hexagonal ReB2 (P63/mmc), at 8 GPa by LAK => volume per atom 9 Å³ per atom [measured: ReB2 (P63/mmc) at ambient pressure: volume = 9.08 Å³/atom (diffraction)]
ZnPt2Se3 (P-3m1) by GGA-PBE => D(E) averaged from about 0.4 eV below to about 0.4 eV above EF 0.141 states/eV per atom
SiO2 (C2/c), +1.6% biaxial strain in the (010) plane by AM05 => volume per atom 16 Å³ per atom [measured: unstrained SiO2 (C2/c): volume = 17.22 Å³/atom (diffraction)]
PbO, sheet by GGA-PBEsol => mean NN distance 2.226 Å, thickness between the outermost atoms 2.770 Å, a 3.487 Å
AlIn3NSb3 (Pmm2) by PBE+D3(BJ) => computed bandgap energy 0.0 eV
B2 AlCo by GGA-PBE => D(E) averaged from about 0.2 eV below to about 0.2 eV above EF 0.430 states/eV per atom, mean Fermi velocity ⟨vF⟩ 2.837 10⁵ m/s, polarization-averaged intraband plasma energy 3.963 eV, bulk resistivity × MFP, directional mean 17.19 10⁻¹⁶ Ω m²
GaInNSb (P3m1) by GGA-PBEsol => heat of formation 0.1 eV per atom
PbTaSe2 (P-6m2) by GGA-PBE => computed bandgap energy 0.0 eV [measured: band gap = 0 eV (a metal, no gap)]
SnTaBa2O6 (P4/mmm) by SevenNet-l3i5 (machine-learned potential) => lowest optical-branch frequency at the BZ center (negative for an imaginary mode) 78.12 cm^-1
In5GaSbPAs4 (Pm) by GGA-PBE => a 7.552 Å, cell length b 4.339 Å, cell parameter along the c axis 10.68 Å, calculated density 5.204 g/cc, mean NN distance 2.621 Å, β (conventional cell) 90.11 degrees
ScGe2TaO6 (Fm-3m) by MACE-MPA-0 (machine-learned potential) => lowest optical-branch frequency at the BZ center (negative for an imaginary mode) -251.4 cm^-1
FeIr2Ni (P-6m2) by PET-OMat-S (machine-learned potential) => B0 284 GPa
SnGaSbS4, nanosheet by WC (remark: doubtful) => CBM depth below vacuum 4.7 eV
SnHfSe3Te (Cm), +3% biaxial strain in the (100) plane by PBE+D3(BJ) => D(E) averaged from about 0.2 eV below to about 0.2 eV above EF 0.422 states/eV per atom, mean in-plane stress σ∥ (positive = tensile) 2.370 GPa
Ta2CrCN2 (P-6m2) by GGA-PBEsol => D(E) averaged from about 0.2 eV below to about 0.2 eV above EF 0.459 states/eV per atom, polarization-averaged intraband plasma energy 2.268 eV, in-plane Drude plasma frequency 2.671 eV, bulk resistivity × MFP, directional mean 23.51 10⁻¹⁶ Ω m², basal-plane ρλ 17.65 10⁻¹⁶ Ω m²
TaLuO4 (Cmmm) by GGA-PBE (remark: doubtful) => average electron effective mass 0.96 mₑ